DFT results

Crystal & Symmetry & experiment & Theory & Result \\
\hline
CsRb$_2$LaF$_6$ & R3, #146 & - & r2SCAN & volume 23.5 Å³/atom \\
Al$_2$Se$_3$ & Cmc2$_1$, #36 & Al2Se3 (Cc): volume = 24.63 Å³/atom (diffraction) & HSEsol & volume 23.1 Å³/atom \\
hexagonal elpasolite Cs$_2$NaAlF$_6$ & R-3m, #166 & - & r2SCAN & net magnetic moment 0.00 μB/atom \\
Fr$_2$CsScBr$_6$ & Fm-3m, #225 & - & r2SCAN+rVV10 & computed least direct gap 3.81 eV \\
NbMn$_6$Ir$_6$ & Cmcm, #63 & - & r2SCAN & volume 14.4 Å³/atom \\
Cs3SbSe3 & P213 & volume = 42.44 Å³/atom (diffraction) & r2SCAN+rVV10 & volume 41.9 Å³/atom \\
ClOF & Cc & - & r2SCAN+rVV10 & net magnetic moment 0.00 μB/atom \\
Fe$_2$Hf$_2$Ta$_2$O$_{11}$ & P-1, #2 & - & PBE & volume 13.4 Å³/atom \\